Within r²SCAN, HfPd (space group Cmcm, no. 63) is found to have a formation energy of -0.7 eV/atom. Experiment gives it a formation enthalpy of -134.8 kJ/mol (high-temperature mixing calorimetry at 1400 K). Within HSE, BeF₄Hg (space group Pmn2₁, no. 31) is found to have a theoretical band gap of 4.3 eV. Within r²SCAN, GeN₄SnZn₂ (space group Pmn2₁, no. 31) is found to have a bulk modulus of 169 GPa. Within GGA-PBEsol, VW(110) surface (space group Pm-3m, no. 221) is found to have a surface energy of 3.2 J/m2. HfTe₆Th₂ (space group R-3, no. 148) was studied in r2SCAN+D4, where its shear modulus equals 13 GPa and its Young's modulus equals 32 GPa. Within r²SCAN, orthorhombic perovskite BiInO₃ (space group Pna2₁, no. 33) is found to have a bulk modulus of 105 GPa. Within r2SCAN+rVV10, BrFGa₂La₅Ni₂PtSi₃ (space group P3m1, no. 156) (remark: the magnetic order is undecided) is found to have a largest atomic moment of 0.20 μB, a magnetisation of 0.02 T, a size of the spin polarisation at Fermi level of 13 % and a lead of parallel spins over the best other order of 0.0 meV per magnetic atom. Ag₂La₂Sn₃ (space group Cmcm, no. 63) was studied in r²SCAN, where its bulk modulus equals 69 GPa.